First-principles data

formula	symmetry	system	functional	theoretical band gap [eV]	expt.
RuMo4	I4/mmm	at 3 GPa	DFT-PBE	0.00	-
LuYO3	P3m1	ordered P3m1 structure with 17% unlike-atom pairs	DFT-PBE	3.98	-
SnScSe2I	I-4m2	+3% [001] uniaxial strain, lateral dimensions fixed	DFT (LDA)	0.57	-
wurtzite AlSb	P63mc	+1.5% shear strain between [1-100] and [0001]	DFT-PBEsol	0.94	unstrained AlSb (phase not stated): band gap = 1.6 eV (indirect, approximate absorption edge, optical absorption)
SnHfSr2O6	C2/m	-	DFT-PBEsol	3.75	-
silver diphosphide	P21/c	(001) plane strained biaxially by +2%, remaining dimensions unchanged	PBEsol+D3	0.51	-
CuTe	-	sheet, +4.5% biaxial strain in its plane	DFT-PBEsol	0.00	-
HfNbN2	P-6m2	-	r2SCAN+rVV10	0.00	-
W2ZnMgO8	P2	-	B3LYP	4.68	-
NiAs-type chromium monotelluride	P63/mmc	-	revTPSS	0.00	band gap = 0 eV (B8_1 (NiAs type), metallic, no gap)
half-Heusler CoZrAs	-	-	GW (G0W0 from PBEsol)	1.39	-
SnTiBa2O6	P4/mmm	-3% (001) biaxial strain	DFT-PBE	2.49	-
beta-tin silicon	I41/amd	uniaxial [110] strain of +3%	DFT-PBEsol	0.00	unstrained Si (diamond cubic, Fd-3m): band gap = 1.12 eV (300 K, absorptance spectroscopy with Tauc analysis)
Ga3PAs2	P3m1	-	GW (G0W0 from PBEsol)	1.22	-
Zn3HgSe2Te2	Pmm2	-	DFT-r2SCAN	0.71	-
scheelite-type hafnium germanate	-	uniaxial [100] strain of -1.5%	RPBE	4.12	-
marcasite-type RuAs2	Pnnm	at 8 GPa	HSEsol	1.09	RuAs2 (Pnnm) at ambient pressure: optical gap = 0.8 eV (300 K, direct, approximate)
GaNbO4	C2/m	-	HSE06@PBE	5.59	-
wurtzite lithium fluoride	P63mc	-1% (0001) biaxial strain	WC	7.67	unstrained LiF (NaCl structure, Fm-3m): band gap = 13.6 eV
Cd4Mg3SeTe6	Cm	(001) plane strained biaxially by +2%, remaining dimensions unchanged	LAK	1.91	-
stannous oxide	-	two-dimensional crystal, biaxial in-plane strain ε = +4%	DFT (LDA)	2.40	-
Si3Ge3N8	Pm	-2.25% biaxial strain in the (001) plane	PBEsol+D3(BJ)	3.42	-
Mo2Se3Te	P3m1	+0.8% (0001) biaxial strain	PBEsol0	1.65	Mo2Se3Te (alloy, P63/mmc): optical gap = 1.42 eV (1 layer, photoluminescence peak)
WReS3Te	P3m1	-	r2SCAN+rVV10	0.00	-